formula  space group  system  experiment  method  remark  result
TiAlN<sub>2</sub>  R-3m  dilute Nb solute  -  r2SCAN  -  Nb solution enthalpy -1.79 eV; enthalpy of solution of Nb at saturation -0.15 eV; change in crystal volume on incorporating a single niobium impurity 5.8 Å³
(111)-oriented half-Heusler FeTiSb surface  -  -  -  r2SCAN  -  adsorption energy E<sub>ads</sub> of F at the r2SCAN level -2.372 eV
(100)-oriented Zn<sub>2</sub>GeAs<sub>4</sub> surface  Pnma  -  -  r2SCAN  -  surface energy 0.55 J/m2
(010)-oriented lithium zinc orthogermanate surface  Pc  -  -  r2SCAN  on (010), next to O and Zn  r2SCAN activation energy for dissociation of adsorbed H<sub>2</sub> 0.32 eV; activation barrier E<sub>a</sub> for dissociative adsorption of H<sub>2</sub>(g) calculated with the r2SCAN functional 0.17 eV; E<sub>FS</sub>(H<sub>2</sub> dissociation, adjacent fragments, r²SCAN) -0.33 eV; H<sub>2</sub> dissociation TS energy (r2SCAN) 0.17 eV
2H-tungsten disulphide  P6<sub>3</sub>/mmc  point defect Co<sub>i</sub>  -  the study of a defect in HSE06 (with r2SCAN+rVV10's lattice and size correction)  -  donor level below the CBM (HSE06) 0.37 eV; HSE06 acceptor ionisation energy of the defect, measured from the top of the valence band 1.39 eV; deepest defect transition level measured from the nearer of the VBM and CBM (HSE06) 0.37 eV
Ru<sub>2</sub>NaRb<sub>3</sub>O<sub>8</sub>  P-3m1  -  -  r2SCANh  -  calculated bandgap energy 2.28 eV
(01-12)-oriented SnTiS<sub>2</sub> surface  R-3m  -  -  r2SCAN  -  WF 4.57 eV
ZrSi<sub>2</sub>O<sub>6</sub>  C2/c  -  -  r2SCAN  -  low-frequency dielectric constant 7.4
In31RhTe16S32  P1  -  -  r2SCAN+rVV10  -  bulk elastic modulus 20 GPa
Mo<sub>4</sub>W<sub>3</sub>  I4/mmm  -  -  r2SCAN  -  calculated bandgap energy 0.00 eV
(210)-oriented SnCd<sub>2</sub>GeN<sub>4</sub> surface  Pmn2<sub>1</sub>  -  -  r2SCAN  -  surface energy 1.34 J/m2
B19 MoRh  Pmma  -  -  r2SCAN  -  mean atomic volume 14.5 Å3/atom
NiSb2O6  P42/mnm  -  -  r2SCAN  -  mass density 6.60 g/cm³; energy relative to competing phases -131 meV/atom; cohesive energy per atom 4.50 eV/atom
Al<sub>2</sub>MnCr<sub>2</sub>Mo  P4mm  -  -  r2SCAN  -  formation enthalpy -0.12 eV/atom
ZrSiTe<sub>4</sub>  Cmc2<sub>1</sub>  -  -  HSE06  -  calculated bandgap energy 0.72 eV
GaCdCuS<sub>3</sub>  C222<sub>1</sub>  -  -  HSE06  -  calculated bandgap energy 1.88 eV
Al<sub>3</sub>CuSc<sub>6</sub>  P2<sub>1</sub>/m  -  -  r2SCAN  -  shear modulus G 37 GPa; elastic modulus 96 GPa
Sc<sub>7</sub>CoBr<sub>12</sub>  R-3  -  -  r2SCAN+rVV10  -  formation enthalpy -1.69 eV/atom
ordered Hf<sub>0.5</sub>Ti<sub>1.5</sub>Sb  I4mm  -  -  r2SCAN  -  elongation of the equilibrium crystal shape 1; ECS flatness 1.138; ⟨γ⟩_Wulff 1.37 J/m2; energy of formation for a particle 5 nanometres in size -0.331 eV/atom; equilibrium morphology sphericity 0.92
La<sub>2</sub>Si<sub>3</sub>O<sub>9</sub>  P6<sub>3</sub>/m  -  -  r2SCAN, harmonic  -  lowest optical phonon frequency ω<sub>opt</sub>(Γ) in r2SCAN (< 0 if imaginary) 71 cm^-1; max. phonon frequency at q = 0 (r2SCAN, without NAC) 1079 cm^-1; lowest r2SCAN phonon frequency at zone-boundary points q = G/2 (negative if imaginary) 43 cm^-1; most negative vibrational frequency with the r2SCAN meta-GGA (0 if all frequencies are real) 0 cm^-1; upper limit of the r2SCAN phonon spectrum 1088 cm^-1; r2SCAN phonon frequency averaged over all modes 455 cm^-1
ScBiTe<sub>3</sub>  R3m  -  -  an optimally tuned hybrid (PBE-based)  -  optimally tuned short-range exact-exchange fraction 30.6 %; Wannier function spread (tuning orbital) 3.81 Å²
2H-zinc(II) sulfide  -  point defect Li<sub>i</sub>  -  a hydrogen-like model (on r2SCAN's band mass)  a hydrogen-like estimate  donor CTL below the CB minimum 0.04 eV; ionization energy of the deepest defect level, measured from the nearer band edge 0.04 eV
D019 GaTi<sub>3</sub>  P6<sub>3</sub>/mmc  -  volume = 16.54 Å³/atom (diffraction)  r2SCAN+rVV10  -  mean atomic volume 16.0 Å3/atom
Hg2Cd2ZnTe5  I-4m2  -  -  G₀W₀@r2SCAN (with r2SCAN's spin-orbit coupling added)  -  smallest direct bandgap in single-shot GW (G₀W₀) with spin–orbit effects 0.64 eV; calculated difference between the direct and fundamental band gaps (G0W0+SOC) 0.00 eV